1. GaAlPAs in R3m, rhombohedral, (11-20) in-plane biaxial strain of +1%: HSE06@PBE calculated smallest direct gap 1.964 eV
2. boron nitride (BN) in P-6m2, hexagonal: DFT (r2SCAN) calculated smallest direct gap 5.128 eV; vs experiment: BN (hexagonal (layered), P63/mmc): smallest direct gap 6.42 eV (film, 300 K, photocurrent excitation spectroscopy)
3. Sc2Se2Te, nanosheet: HSE03 calculated smallest direct gap 1.784 eV
4. K2AgCl3 in P-3m1, trigonal: PBE0 calculated smallest direct gap 4.648 eV
5. InGaN2 in P-4m2, tetragonal: PBE0 calculated smallest direct gap 2.225 eV; vs experiment: In0.5Ga0.5N (alloy, wurtzite, P63mc): band gap 1.75 eV (film, 295 K, optical absorption)
6. Bi3SbTe6 in R3m, rhombohedral, (0001) in-plane biaxial strain of -1%: rev-vdW-DF2 calculated smallest direct gap 0.248 eV
7. 2H-copper indium oxide in P6_3/mmc, hexagonal: hybrid DFT (HSE06) calculated smallest direct gap 2.416 eV
8. zinc-blende aluminum nitride, (110) in-plane biaxial strain of -1.6%: DFT-PBE calculated smallest direct gap 4.104 eV; vs experiment: AlN (F-43m): smallest direct gap 5.93 eV (film, spectroscopic ellipsometry)
9. Ba3HfTi2O9 in Pmm2, orthorhombic: DFT (r2SCAN) calculated smallest direct gap 2.955 eV
10. HZO (HfZrO4) in P-4m2, tetragonal: rev-vdW-DF2 calculated smallest direct gap 4.336 eV
11. lithium tetrachlorogallate (LiGaCl4) in C2/m, monoclinic: HSE06@PBE calculated smallest direct gap 4.560 eV
12. HfGeSi4N8 in I-4, tetragonal, uniaxially strained by +0.5% along [001]: HSE06@PBE calculated smallest direct gap 3.904 eV
13. brownmillerite barium indate: PBEsol+D3(BJ) calculated smallest direct gap 0.988 eV; vs experiment: optical gap 2.94 eV (at an unstated temperature, by diffuse reflectance spectroscopy, on a polycrystal)
14. Ge2Al2O5 in P-3m1, trigonal, at the lattice parameters of Ge2Ga2O5: rVV10 calculated smallest direct gap 1.176 eV
15. silicon carbide (SiC) in P3m1, trigonal: DFT-PBE calculated smallest direct gap 2.855 eV; vs experiment: SiC (cubic, F-43m): smallest direct gap 6.0 eV (300 K)
16. ScBiAl2O6 in R3, rhombohedral, uniaxially strained by -0.8% along [0001]: DFT-PBE calculated smallest direct gap 3.024 eV
17. W2Se3Te, nanosheet, uniaxial strain εyy = +2.25%, y in-plane and ⊥ shortest lattice vector: PBE0@PBE calculated smallest direct gap 2.398 eV
18. Li8TiO6 in R-3: DFT-PBEsol calculated smallest direct gap 3.558 eV
19. InB2N3 in P6_3/mcm, hexagonal: r2SCAN+rVV10 calculated smallest direct gap 2.647 eV
20. Pb5STe4 in I4/mmm, tetragonal, (001) in-plane biaxial strain of -1%: hybrid DFT (HSE06) calculated smallest direct gap 0.611 eV
21. LaYTa2S8 in Cm, monoclinic: DFT-PBE calculated smallest direct gap 0.644 eV
22. CdCl2 in R-3m, +3% biaxial strain in the (0001) plane, other dimensions held: HSE06@PBE calculated smallest direct gap 4.657 eV; vs experiment: unstrained CdCl2 (R-3m): band gap 6.4 eV (single crystal, near-normal-incidence reflectance)
23. tin dioxide (SnO2) in P2_1/c, monoclinic, at the lattice parameters of ZrO2: DFT-PBEsol calculated smallest direct gap 0.660 eV; vs experiment: SnO2 (P42/mnm): band gap 3.7 eV (n-type)
24. Zn3SeTe2 in P3m1, trigonal, (0001) in-plane biaxial strain of +2%: HSE06@PBE calculated smallest direct gap 1.470 eV